PBE run on sodium copper chloride NaCuCl₂ (P3m1), (11-20) surface, 8.1 Å thick film finished: ionisation energy = 4.59 eV
LDA run on scandium indium gallium nitride Sc₂InGaN₄ (P4/mmm), (110) surface, 4.5 Å thick film finished: ionisation energy = 4.34 eV
PBEsol run on ordered InP₀.₅Sb₀.₅, (11-20)-cut slab, ~9 Å thick ({110} of the parent cubic lattice), outermost Sb replaced by As finished: ionisation energy = 5.00 eV
r²SCAN+rVV10 run on (100) chalcostibite CuSbS₂ surface (Pnma), 15.0 Å thick film finished: ionisation energy = 5.13 eV [experiment: CuSbS2 (Pnma): ionisation energy = 4.98 eV (surface cleaned in vacuo, no thermal treatment, Sb- and S-rich surface, XPS)]
PBE run on Al₅GaSe₄S₂, two-dimensional structure (remark: doubtful) finished: ionisation energy = 6.06 eV
LDA run on Bi₃SbTeSe₅, two-dimensional structure finished: ionisation energy = 5.75 eV
WC run on (10-10) ordered Na₀.₇₅Li₀.₂₅I surface (R-3m), 3.9 Å thick film finished: ionisation energy = 5.46 eV
PBE0@PBE run on (100) cristobalite-type AlPO₄ surface (I-4), 5.1 Å thick film finished: ionisation energy = 10.18 eV
PBEsol run on (11-20) AgGaSeTe surface (P3m1), 7.7 Å thick film finished: ionisation energy = 5.39 eV
HSE06@PBE run on PtS2, sheet finished: ionisation energy = 6.98 eV
PBE+D3(BJ) run on indium aluminum sulfide InAlS₃ (Cm), two-dimensional structure, 3-layer slab (remark: doubtful) finished: ionisation energy = 6.51 eV
PBE run on (110) C surface (Fd-3m), slab thickness 3.8 Å, H-passivated finished: ionisation energy = 3.88 eV
HSE06@PBE run on cadmium zinc telluride Cd₂ZnTe₃ (Imm2), (100) surface, 6.7 Å thick film finished: ionisation energy = 5.70 eV
PBE+D3(BJ) run on Sb2S3 (Pnma), sheet, 1 layer finished: ionisation energy = 5.39 eV
LDA run on gallium aluminum oxide GaAlO₃ (R-3), (10-11) surface, 12.2 Å thick film finished: ionisation energy = 7.32 eV
PBEsol run on (11-20) GeSiCSn surface (R3m), 3.7 Å thick film finished: ionisation energy = 4.96 eV
HSE06@PBE run on gallium antimonide GaSb, (110)-cut slab, thickness ~11 Å, As replacing the outermost Sb atoms finished: ionisation energy = 4.90 eV
HSE06@PBE run on (110) chalcopyrite LiGaSe₂ surface, 8.3 Å thick film finished: ionisation energy = 6.68 eV
MS2 run on BN (P-6m2), two-dimensional structure, 1L finished: ionisation energy = 5.90 eV
LAK run on yttrium scandium nitride YSc₄N₅ (I4/m), (110) surface, 5.1 Å thick film finished: ionisation energy = 4.18 eV
HSE06@PBE run on (11-20) MgZnSSe surface (P3m1), 12.1 Å thick film finished: ionisation energy = 6.73 eV
PBEsol run on (11-20) wurtzite InN surface, 5.3 Å thick film finished: ionisation energy = 5.24 eV
PBE run on CaSeO3 (Pnma), (110) surface, 10.3 Å film finished: ionisation energy = 6.13 eV
PBE0@PBE run on (110) zinc-blende ZnS surface, 5.7 Å thick film finished: ionisation energy = 7.21 eV [experiment: ionisation energy = 7.5 eV ((110) face, photoemission)]